Computed values

At the PBEsol level, niobium(IV) oxide in P4_2/mnm, #136 (on the lattice of RuO2) shows a N(E) within ~0.2 eV of E_F of 0.619 states/eV per atom.

According to PBEsol, Ti2IrRuSi4 in Pm, #6 has a N(E) within ~0.2 eV of E_F of 0.607 states/eV per atom.

At the r2SCAN level, lead zirconate titanate 50/50 in P4mm, #99 shows a theoretical min. direct gap of 2.425 eV.

At the r2SCAN level, WMoPt3Al7 in P312, #149 (-4.5% biaxial strain in the (11-20) plane, other dimensions held) shows a N(E) within ~0.4 eV of E_F of 0.357 states/eV per atom, an E(ε) − E(0) of 90.70 meV atom⁻¹ and a half-trace of the in-plane stress tensor (compression negative) of -24.02 GPa.

At the MACE-MPA-0 (machine-learned potential) level, Pb3Se2Te in P-3m1, #164 (-1.5% biaxial strain in the (0001) plane) shows an E(ε) − E(0) of 2.622 meV atom⁻¹ and a half-trace of the in-plane stress tensor (compression negative) of -0.883 GPa.

According to PBE, HfTiO4 in C2/m (C2/m order with 75% unlike pairs) has a ρ of 6.168 g cm⁻³, a mean nearest-neighbour distance of 1.982 angstrom, a length of lattice vector a of 10.90 angstrom, a cell length b of 3.926 angstrom, a unit cell dimension c of 7.830 angstrom and an angle between the a and c axes of the conventional cell of 111.1 °. As measured, HfTiO4 (Pbcn) has a density of 7.21 g/cm³.

According to WC, CaF2-type chromium(IV) oxide has a maximum atom-resolved spin moment of 1.984 μ_B.

According to PET-MAD-S 1.6 (machine-learned potential), ordered AlSb0.6As0.4 in I-4m2, #119 has a compression modulus of 57 GPa.

At the PW91 level, Li2TaNbO6 in R-3, #148 (+2% uniaxial strain along [1-100], other dimensions held) (remark: doubtful) shows an effective mass of electrons of 0.60 m_0.

At the r2SCAN level, sphalerite-type cadmium(II) selenide shows a compression modulus of 52 GPa. In the lab, CdSe (wurtzite, P63mc) shows a bulk modulus of 53 GPa.

According to MACE-MPA-0 (machine-learned potential), Bi2O5 in Cmmm, #65 has a formation energy per atom of -0.75 eV per atom.

At the PBEsol level, GeTeSe4 in Cmmm, #65 shows a maximum distance from Ge to its first-shell neighbors of 2.617 angstrom.